rhombohedral ordered Ga0.5Al0.5As0.5Sb0.5 in R3m ((0001) plane strained biaxially by +0.8%) was studied in HSE06@PBE, where its calculated Eg (direct) equals 0.800 eV. Within DFT-PBEsol, cubic Ba2ZrPbO6 in Fm-3m ((001) plane strained biaxially by -1%) is found to have a calculated Eg (direct) of 2.170 eV. A sheet of CuBr was studied in DFT-HSE06, where its calculated Eg (direct) equals 3.206 eV. Within PBE+D3(BJ), MgHgSe2 in Pm (+0.5% biaxial strain in the (001) plane) is found to have a calculated Eg (direct) of 0.506 eV. In the lab, unstrained Sb2Se3 (orthorhombic, Pnma) shows a smallest direct gap of 1.17 eV (298 K). Within rev-vdW-DF2, antimonselite (Sb2Se3) (-2.25% (100) biaxial strain, out-of-plane dimension fixed) is found to have a calculated Eg (direct) of 0.765 eV. rhombohedral Mg2TiGeS6 in R3 was studied in DFT-PBE, where its calculated Eg (direct) equals 0.432 eV. Within DFT-HSE06, orthorhombic La2YScO6 in Amm2 (P = 10 GPa) is found to have a calculated Eg (direct) of 5.188 eV. Within PBE0, Ba2ZrTiO6 in P4/mmm (+3% biaxial strain in the (110) plane, other dimensions held) is found to have a calculated Eg (direct) of 4.210 eV. Within DFT-r2SCAN, monoclinic ordered LaTa0.5Nb0.5O4 in C2 ((100) plane strained biaxially by -0.75%) is found to have a calculated Eg (direct) of 4.416 eV. Within DFT-PBE, La2YLuO6 in Pm is found to have a calculated Eg (direct) of 3.857 eV. Within GW (G0W0@PBE), trigonal GaAl2As3 in P3m1 is found to have a calculated Eg (direct) of 1.722 eV. Experimentally, unstrained AlP (zincblende, F-43m) has a smallest direct gap of 3.62 eV (298 K). zinc-blende AlP in F-43m (+0.5% biaxial strain in the (110) plane) was studied in DFT-HSE06, where its calculated Eg (direct) equals 4.113 eV. Measurements on Bi2Te3 (R-3m) find a smallest direct gap of 0.18 eV. rhombohedral Bi2Te3 in R-3m was studied in GW (G0W0@PBE), where its calculated Eg (direct) equals 0.480 eV. Within PBEsol0, tetragonal Ba2TiSnO6 in P4/mmm (+3% (001) biaxial strain, out-of-plane dimension fixed) is found to have a calculated Eg (direct) of 3.837 eV. Si2CO6 in C2 (-1% uniaxial strain along [010]) was studied in HSE06@PBE, where its calculated Eg (direct) equals 8.282 eV. As measured, GeO2 (rutile, P42/mnm) has a band gap of 4.68 eV. Within DFT-PBE, β-quartz GeO2 is found to have a calculated Eg (direct) of 3.333 eV. When BP (F-43m) is measured, the smallest direct gap is 4.25 eV (film, photo- and electroreflectance). Within PBE0@PBE, zinc-blende BP in F-43m is found to have a calculated Eg (direct) of 4.983 eV. Within optB86b-vdW, a sheet of HfPt3Se8 is found to have a calculated Eg (direct) of 0.812 eV. hexagonal KBeSb in P63mc was studied in r2SCAN+rVV10, where its calculated Eg (direct) equals 0.791 eV. marcasite-type RuAs2 in Pnnm (P = 16 GPa) was studied in HSEsol, where its calculated Eg (direct) equals 1.496 eV. In experiments on unstrained PbF2 (Fm-3m), the band gap is 5.84 eV (298 K, reflectance). Within GW (G0W0@PBE), β-PbF2 (+3% shear deformation between [110] and [001]) is found to have a calculated Eg (direct) of 6.512 eV. Within GLLB-SC, a nanosheet of ordered Cd0.5Mg0.5Cl2 (biaxially strained in plane by +0.8%) is found to have a calculated Eg (direct) of 6.796 eV. trigonal ordered Cd0.25Hg0.375Zn0.375S in P3m1 was studied in r2SCAN+rVV10, where its calculated Eg (direct) equals 0.588 eV. In experiments on AlN (F-43m), the smallest direct gap is 5.93 eV (film, spectroscopic ellipsometry). hexagonal AlN in P63/mmc was studied in GW (G0W0@PBEsol), where its calculated Eg (direct) equals 3.972 eV.